DFT results

Crystal	Symmetry	Case	Theory	Remark	Result	experiment
alpha-V2O5	Pmmn	+3% uniaxial strain along [010]	DFT (r2SCAN)	-	a 3.498 angstrom; length of lattice vector b 11.87 angstrom; c-axis lattice parameter 4.268 angstrom; mass per unit volume 3.409 g/cc; average nearest-neighbor distance 1.686 angstrom; shortest bond length from V to its first coordination sphere 1.576 angstrom	V2O5 (Pmmn): a = 3.564, b = 11.512, c = 4.368 Å (292 K, diffraction, on the paper's own axes); unstrained V2O5 (Pmmn): density = 3.4 g/cm³ (given as relative density)
GaAl2P2As	P3m1, trigonal	0.5 GPa	DFT (r2SCAN)	-	a 3.906 angstrom; c-axis lattice parameter 9.562 angstrom; mass per unit volume 3.424 g/cc; average nearest-neighbor distance 2.375 angstrom; shortest bond length from P to its first coordination sphere 2.362 angstrom; longest P–neighbour distance in the first coordination sphere 2.382 angstrom	-
Ca2BiSb2	Immm	-	DFT (r2SCAN)	-	a 4.368 angstrom; length of lattice vector b 7.762 angstrom; c-axis lattice parameter 8.994 angstrom; mass per unit volume 5.801 g/cc; average nearest-neighbor distance 3.208 angstrom; shortest bond length from Sb to its first coordination sphere 3.092 angstrom	-
InGaAlN3	P3m1, trigonal	(11-20) in-plane biaxial strain of -2%	DFT (r2SCAN)	-	a 3.226 angstrom; c-axis lattice parameter 7.920 angstrom; mass per unit volume 5.801 g/cc; average nearest-neighbor distance 1.918 angstrom; shortest bond length from In to its first coordination sphere 2.069 angstrom; longest In–neighbour distance in the first coordination sphere 2.155 angstrom	-
Al3As2Sb	I-4m2, tetragonal	-	DFT (r2SCAN)	-	a 4.136 angstrom; c-axis lattice parameter 17.51 angstrom; mass per unit volume 3.908 g/cc; average nearest-neighbor distance 2.509 angstrom; shortest bond length from Al to its first coordination sphere 2.485 angstrom; longest Al–neighbour distance in the first coordination sphere 2.626 angstrom	-
HgB2C8N8	P-3m1, trigonal	(0001) in-plane biaxial strain of +1.5%	HSE06+D3	-	a 7.949 angstrom; c-axis lattice parameter 5.903 angstrom; mass per unit volume 2.212 g/cc; average nearest-neighbor distance 1.260 angstrom; shortest bond length from N to its first coordination sphere 1.150 angstrom; longest N–neighbour distance in the first coordination sphere 1.153 angstrom	unstrained HgB2C8N8 (P-3m1): a = 7.817, c = 6.017 Å
TiSnPtS6	R3	-	r2SCAN+D3(BJ)	-	a 6.124 angstrom; c-axis lattice parameter 17.27 angstrom; mass per unit volume 4.919 g/cc; average nearest-neighbor distance 2.411 angstrom; shortest bond length from S to its first coordination sphere 2.391 angstrom; longest S–neighbour distance in the first coordination sphere 2.580 angstrom	-
CrMn2Pt	P4/mmm, tetragonal	-	DFT-PBEsol	doubtful	a 3.693 angstrom; c-axis lattice parameter 3.608 angstrom; mass per unit volume 12.04 g/cc; average nearest-neighbor distance 2.582 angstrom	-
Pd2Cd5Au	Cmmm, orthorhombic	-	DFT (r2SCAN)	-	a 6.056 angstrom; length of lattice vector b 7.859 angstrom; c-axis lattice parameter 6.103 angstrom; mass per unit volume 11.11 g/cc; average nearest-neighbor distance 2.904 angstrom	-
B19 MoIr	Pmma, orthorhombic	-3% [001] uniaxial strain	DFT (r2SCAN)	-	a 4.467 angstrom; length of lattice vector b 2.775 angstrom; c-axis lattice parameter 4.679 angstrom; mass per unit volume 16.50 g/cc; average nearest-neighbor distance 2.708 angstrom; shortest bond length from Ir to its first coordination sphere 2.708 angstrom	MoIr (Pmma): a = 4.429, b = 2.752, c = 4.804 Å (diffraction, on the paper's own axes)
ScIn2N3	P3m1	-2% biaxial strain in the (0001) plane	DFT (r2SCAN)	-	a 3.447 angstrom; c-axis lattice parameter 8.668 angstrom; mass per unit volume 5.894 g/cc; average nearest-neighbor distance 2.118 angstrom; shortest bond length from In to its first coordination sphere 2.141 angstrom; longest In–neighbour distance in the first coordination sphere 2.171 angstrom	-
RbKS5	Cm, monoclinic	4.5 GPa	DFT (r2SCAN)	-	a 8.009 angstrom; length of lattice vector b 8.470 angstrom; c-axis lattice parameter 6.110 angstrom; mass per unit volume 2.809 g/cc; average nearest-neighbor distance 2.338 angstrom; shortest bond length from Rb to its first coordination sphere 3.142 angstrom	-
VPt2Ni2	C2/m	-	DFT (r2SCAN)	-	a 8.303 angstrom; length of lattice vector b 3.690 angstrom; c-axis lattice parameter 5.875 angstrom; mass per unit volume 14.41 g/cc; average nearest-neighbor distance 2.567 angstrom; conventional unit-cell parameter β 134.4 °	-
Ba2MgCd3Ge4	C222, orthorhombic	(001) in-plane biaxial strain of +0.5%	DFT (r2SCAN)	-	a 6.670 angstrom; length of lattice vector b 11.36 angstrom; c-axis lattice parameter 6.618 angstrom; mass per unit volume 6.136 g/cc; average nearest-neighbor distance 2.867 angstrom; shortest bond length from Mg to its first coordination sphere 2.771 angstrom	-
GaAl2N3	Immm, orthorhombic	(010) in-plane biaxial strain of +0.75%	DFT (r2SCAN)	-	a 2.922 angstrom; length of lattice vector b 4.076 angstrom; c-axis lattice parameter 8.771 angstrom; mass per unit volume 5.269 g/cc; average nearest-neighbor distance 2.030 angstrom; shortest bond length from Ga to its first coordination sphere 2.038 angstrom	-
La4Mg3Ga	R-3m, rhombohedral	-	DFT (r2SCAN)	-	a 5.535 angstrom; c-axis lattice parameter 27.20 angstrom; mass per unit volume 4.820 g/cc; average nearest-neighbor distance 3.310 angstrom; shortest bond length from Mg to its first coordination sphere 3.299 angstrom; longest Mg–neighbour distance in the first coordination sphere 4.014 angstrom	-
Be2Si2BiSb3	C2	-	DFT (r2SCAN)	-	a 13.12 angstrom; length of lattice vector b 5.852 angstrom; c-axis lattice parameter 5.871 angstrom; mass per unit volume 5.341 g/cc; average nearest-neighbor distance 2.492 angstrom; conventional unit-cell parameter β 116.5 °	-
caesium lead bromide	I4/mcm, tetragonal	(110) in-plane biaxial strain of +1.6%	DFT (r2SCAN)	-	a 8.252 angstrom; c-axis lattice parameter 12.24 angstrom; mass per unit volume 4.620 g/cc; average nearest-neighbor distance 3.163 angstrom; shortest bond length from Pb to its first coordination sphere 2.982 angstrom; longest Pb–neighbour distance in the first coordination sphere 3.061 angstrom	unstrained CsPbBr3 (orthorhombic, Pnma): density = 4.86 g/cm³
AlSiS	R-3m, rhombohedral	(0001) in-plane biaxial strain of +1.5%	r2SCAN+D3(BJ)	-	a 3.744 angstrom; c-axis lattice parameter 32.11 angstrom; mass per unit volume 2.227 g/cc; average nearest-neighbor distance 2.339 angstrom; shortest bond length from Al to its first coordination sphere 2.351 angstrom; longest Al–neighbour distance in the first coordination sphere 2.419 angstrom	-
GeSi2	I41/amd	at 1 GPa	DFT (r2SCAN)	-	a 3.882 angstrom; c-axis lattice parameter 16.45 angstrom; mass per unit volume 3.451 g/cc; average nearest-neighbor distance 2.364 angstrom; shortest bond length from Ge to its first coordination sphere 2.389 angstrom; longest Ge–neighbour distance in the first coordination sphere 2.389 angstrom	-
AgTlTe	Pnma	+0.8% biaxial strain in the (001) plane	hybrid DFT (HSE06)	-	a 8.823 angstrom; length of lattice vector b 4.951 angstrom; c-axis lattice parameter 7.936 angstrom; mass per unit volume 8.427 g/cc; average nearest-neighbor distance 3.017 angstrom; shortest bond length from Te to its first coordination sphere 2.827 angstrom	AgTlTe (Pnma): a = 8.775, b = 4.867, c = 7.763 Å (diffraction, on the paper's own axes)
ordered Mg0.25Cd0.75Te	Pmm2, orthorhombic	-	DFT (r2SCAN)	-	a 4.626 angstrom; length of lattice vector b 9.243 angstrom; c-axis lattice parameter 6.524 angstrom; mass per unit volume 5.190 g/cc; average nearest-neighbor distance 2.818 angstrom	-
CaSnS2	P4/mmm, tetragonal	(001) in-plane biaxial strain of -3%	DFT (r2SCAN)	-	a 3.951 angstrom; c-axis lattice parameter 5.808 angstrom; mass per unit volume 4.083 g/cc; average nearest-neighbor distance 2.794 angstrom; shortest bond length from S to its first coordination sphere 2.794 angstrom; longest S–neighbour distance in the first coordination sphere 2.904 angstrom	-
A15 Cr3Pt	-	-	DFT (r2SCAN)	-	a 4.637 angstrom; mass per unit volume 11.70 g/cc; average nearest-neighbor distance 2.387 angstrom; shortest bond length from Cr to its first coordination sphere 2.318 angstrom; longest Cr–neighbour distance in the first coordination sphere 2.840 angstrom	a = 4.706 Å (A15)
TiIrCoAl	F-43m, cubic	16 GPa	DFT (r2SCAN)	-	a 5.860 angstrom; mass per unit volume 10.76 g/cc; average nearest-neighbor distance 2.538 angstrom; shortest bond length from Ti to its first coordination sphere 2.538 angstrom; longest Ti–neighbour distance in the first coordination sphere 2.538 angstrom; volume strain εV -6.434 %	-
antiperovskite Ca3NBi	Pm-3m, cubic	-	DFT (r2SCAN)	-	a 4.895 angstrom; mass per unit volume 4.860 g/cc; average nearest-neighbor distance 2.650 angstrom; mean separation ⟨d⟩ between calcium and its 2 closest neighbors 2.447 angstrom	a = 4.888 Å (powder X-ray diffraction)
KPbIrH6	P3m1	-	DFT (r2SCAN)	-	a 5.105 angstrom; c-axis lattice parameter 5.271 angstrom; mass per unit volume 6.205 g/cc; average nearest-neighbor distance 1.875 angstrom	-
Pt2Pd2Ag	C2/m, monoclinic	-	DFT (r2SCAN)	-	a 4.905 angstrom; length of lattice vector b 13.79 angstrom; c-axis lattice parameter 2.768 angstrom; mass per unit volume 15.28 g/cc; average nearest-neighbor distance 2.727 angstrom; mean separation ⟨d⟩ between silver and its 12 closest neighbors 2.806 angstrom	-
HfZrPtSe6	P3m1, trigonal	(0001) in-plane biaxial strain of +0.5%	r2SCAN+rVV10	-	a 3.764 angstrom; c-axis lattice parameter 17.80 angstrom; mass per unit volume 7.138 g/cc; average nearest-neighbor distance 2.627 angstrom; shortest bond length from Hf to its first coordination sphere 2.671 angstrom; longest Hf–neighbour distance in the first coordination sphere 2.672 angstrom	-
Rb2PbCd2Se4	C2/m, monoclinic	+1% [010] uniaxial strain	DFT (r2SCAN)	-	a 16.59 angstrom; length of lattice vector b 4.447 angstrom; c-axis lattice parameter 8.214 angstrom; mass per unit volume 5.338 g/cc; average nearest-neighbor distance 2.886 angstrom; shortest bond length from Cd to its first coordination sphere 2.583 angstrom	-
K3Na6As2P	Immm, orthorhombic	(010) in-plane biaxial strain of -3%	hybrid DFT (HSE06)	-	a 5.017 angstrom; length of lattice vector b 7.494 angstrom; c-axis lattice parameter 15.04 angstrom; mass per unit volume 2.561 g/cc; average nearest-neighbor distance 3.107 angstrom; shortest bond length from K to its first coordination sphere 3.116 angstrom	-
BaNi2P2	I4/mmm, tetragonal	3 GPa	DFT (r2SCAN)	-	a 3.868 angstrom; c-axis lattice parameter 11.86 angstrom; mass per unit volume 5.929 g/cc; average nearest-neighbor distance 2.438 angstrom; shortest bond length from Ba to its first coordination sphere 3.318 angstrom; longest Ba–neighbour distance in the first coordination sphere 4.050 angstrom	BaNi2P2 (I4/mmm) at ambient pressure: a = 3.947, c = 11.82 Å